crystal	space group	system	experimental value	theory	remark	result
ordered CuIn₀.₅Al₀.₅O₂	C2/m	neutral missing indium atom, 32 atoms/cell	-	B3LYP	-	computed widest gap in the density of states around E_F 1.550 eV; computed energy of the lowest unoccupied state relative to the highest occupied state 0.000 eV; net μ_spin per cell 3 Bohr magnetons; maximum atom-resolved spin moment 0.413 Bohr magnetons
laurionite-type BaHOCl	-	neutral native hydrogen interstitial, 32 atoms/cell	-	evGW0@r2SCAN	-	computed widest gap in the density of states around E_F 5.284 eV; computed energy of the lowest unoccupied state relative to the highest occupied state 1.956 eV
CdZn₅O₆	C222	-	-	r2SCAN+D4	-	computed widest gap in the density of states around E_F 0.845 eV; computed energy of the lowest unoccupied state relative to the highest occupied state 0.845 eV
LaCu2BiO2Te2	P4mm	-	-	HSE	-	computed widest gap in the density of states around E_F 0.684 eV; computed energy of the lowest unoccupied state relative to the highest occupied state 0.684 eV
In2Ga3AlSb6	Pm	Si substituting for Al, 1 in 4	-	HSE	-	computed widest gap in the density of states around E_F 0.399 eV; computed energy of the lowest unoccupied state relative to the highest occupied state 0.000 eV
orthorhombic MgSiN₂	-	silicon-site ruthenium, 1 out of 8	undoped MgSiN2 (Pna21): band gap 5.6 eV (X-ray emission and absorption)	HSE	-	computed widest gap in the density of states around E_F 2.405 eV; computed energy of the lowest unoccupied state relative to the highest occupied state 2.405 eV
MgS	Pmmn	neutral native sulfur interstitial, 72 atoms/cell	-	HSE	-	computed widest gap in the density of states around E_F 3.674 eV; computed energy of the lowest unoccupied state relative to the highest occupied state 3.674 eV
ordered K₀.₅Na₀.₅MgP	P4mm	neutral missing phosphorus atom (site 1 of 2), 24 atoms/cell	-	HISS	doubtful: the k-mesh, or the interpolation on it, may be too coarse	computed widest gap in the density of states around E_F 0.914 eV; net μ_spin per cell 0.500 Bohr magnetons; maximum atom-resolved spin moment 0.025 Bohr magnetons
Cs3Cd3SCl5Br3	Cm	middle pair	-	HSE	-	computed widest gap in the density of states around E_F 1.706 eV; computed energy of the lowest unoccupied state relative to the highest occupied state 1.706 eV; net μ_spin per cell 2 Bohr magnetons; maximum atom-resolved spin moment 0.713 Bohr magnetons; pair interaction energy E_int (negative values indicate attraction) -0.010 eV
BaCF	C2/m	carbon-site silicon, 1 out of 8	-	DD-RSH-CAM	-	computed widest gap in the density of states around E_F 5.328 eV; computed energy of the lowest unoccupied state relative to the highest occupied state 5.328 eV
MgZnS2	I-42d	neutral Mg-on-Zn antisite, 32-atom cell	-	optB86b-vdW	-	computed widest gap in the density of states around E_F 2.845 eV; computed energy of the lowest unoccupied state relative to the highest occupied state 2.845 eV
Cd₃AsI₃	Pm	-	-	LDA	-	computed widest gap in the density of states around E_F 0.836 eV; computed energy of the lowest unoccupied state relative to the highest occupied state 0.836 eV
Be2La2O5	C2/c	-	-	GW (G0W0 from r2SCAN)	-	computed widest gap in the density of states around E_F 6.731 eV; computed energy of the lowest unoccupied state relative to the highest occupied state 6.731 eV
HfTi₂SiO₈	Imm2	-	-	DD-r2SCANH	-	computed widest gap in the density of states around E_F 3.792 eV; computed energy of the lowest unoccupied state relative to the highest occupied state 3.792 eV
ZnGa₂SSe₃	P1	neutral missing selenium atom (site 2 of 3), 35 atoms/cell	-	PBE0-1/3	-	computed widest gap in the density of states around E_F 3.775 eV; computed energy of the lowest unoccupied state relative to the highest occupied state 3.775 eV
CdHg₅SeTe₅	P1	neutral selenium-on-mercury antisite (site 4 of 5), 24 atoms/cell	-	HISS	-	computed widest gap in the density of states around E_F 0.759 eV; computed energy of the lowest unoccupied state relative to the highest occupied state 0.759 eV
Rb₂Cu₂TiS₄	P4₂/mcm	-	optical gap 2.19 eV (at an unstated temperature, from optical measurements)	GW (G0W0 from r2SCAN)	-	computed widest gap in the density of states around E_F 2.861 eV; computed energy of the lowest unoccupied state relative to the highest occupied state 2.861 eV
ordered MgSe₀.₅Te₀.₅	R3m	-	-	HSE	-	computed widest gap in the density of states around E_F 2.608 eV; computed energy of the lowest unoccupied state relative to the highest occupied state 2.608 eV
Lu₆WO₁₂	R3̄	-	-	HSE	-	computed widest gap in the density of states around E_F 4.249 eV; computed energy of the lowest unoccupied state relative to the highest occupied state 4.249 eV
MgSn₂O₃	Pmmn	neutral missing oxygen atom (2-fold site), 24 atoms/cell	-	HSE06+D3(BJ)	-	computed widest gap in the density of states around E_F 0.522 eV; computed energy of the lowest unoccupied state relative to the highest occupied state 0.000 eV; net μ_spin per cell 0.000 Bohr magnetons; maximum atom-resolved spin moment 0.000 Bohr magnetons
3R β-CuCNS	-	-	optical gap 3.6 eV (β, p-type, absorption edge at 345 nm, diffuse reflectance)	PBE0-1/3	-	computed widest gap in the density of states around E_F 4.945 eV; computed energy of the lowest unoccupied state relative to the highest occupied state 4.945 eV
CaAl₂O₄	P2₁/m	calcium-site gallium, 1 out of 4	-	DD-PBE0	doubtful	computed widest gap in the density of states around E_F 2.838 eV
Mg₂SiO₄	P3̄m1	magnesium-site gallium (site 1 of 2), 1 out of 12	undoped Mg2SiO4 (forsterite, Pnma): band gap 7.8 eV	r2SCAN+rVV10	-	computed widest gap in the density of states around E_F 3.283 eV; computed energy of the lowest unoccupied state relative to the highest occupied state 0.704 eV
Tl2MnCl2Br4	I4/mmm	neutral Br vacancy, 36-atom cell	-	HSE	doubtful	computed widest gap in the density of states around E_F 0.982 eV